First-principles data

Task: estimate the r²SCAN result for tetragonal Na2(BF4)(BH4) (P-42m).
Answer: mean atomic volume 10.9 Å³ per atom

Task: estimate the r²SCAN+rVV10 result for wurtzite-derived Zn2SbN3 (Cmc21).
Answer: E_form -0.03 eV atom⁻¹

Q: What does r²SCAN+rVV10 give for Cs3Au3Sb2 (R-3m)?
A: The E_form is -0.55 eV atom⁻¹.

Q: What does HSE06 give for rhombohedral K2Ca(CO3)2 (R-3m)?
A: The ε_∞ is 2.36, the lowest zone-center optical phonon frequency is 61 cm^-1, the highest zone-centre vibrational frequency including the LO shift is 1597 cm^-1 and the Pekar factor 1/ε_∞ − 1/ε_0 is 0.280.

Q: What does r²SCAN+rVV10 give for monoclinic LiBi3S5 (C2/m)?
A: The ρ is 6.13 g/cm³, the formation energy ΔE_cp relative to the most competing phases is -2 meV atom⁻¹ and the E_coh per atom is 3.38 eV atom⁻¹.

Task: estimate the r²SCAN+rVV10 result for monoclinic Pb2Bi2O5 (C2/m).
Answer: principal EFG component V_zz at Bi -52.43 10²¹ V/m², asymmetry parameter of the electric field gradient at the bismuth site 0.19 and C_Q(²⁰⁹Bi) 534.99 MHz

Task: estimate the r²SCAN, for the best-conducting or the mean polarisation result for SrIrN (P4/mmm).
Answer: photon energy at which the imaginary part of the interband dielectric function reaches 1 (highest-conductivity polarization or polarization average) 1.03 eV and ħω_p of the lowest plasmon (most conductive polarisation or polarisation average) 4.83 eV

Q: What does HSE06 give for rhombohedral Cs2Sn2O3 (R3m)?
A: The E_g^HSE06 is 3.38 eV.

Task: estimate the r²SCAN result for orthorhombic CsP2ON3 (Ima2).
Answer: magnetization M 0.00 μB/atom

Q: What does r²SCAN+rVV10 give for orthorhombic TaNF (Pmmn)?
A: The mean atomic volume is 12.6 Å³ per atom.

Q: What does HSE06 give for rhombohedral Cs4NaBi2 (R-3m)?
A: The calculated band-gap energy is 0.28 eV.

Task: estimate the r²SCAN result for tetragonal SbAsO4 (I41).
Answer: mean atomic volume 12.9 Å³ per atom
In the lab, SbAsO4 (P21/m) shows a volume of 14.65 Å³/atom (diffraction).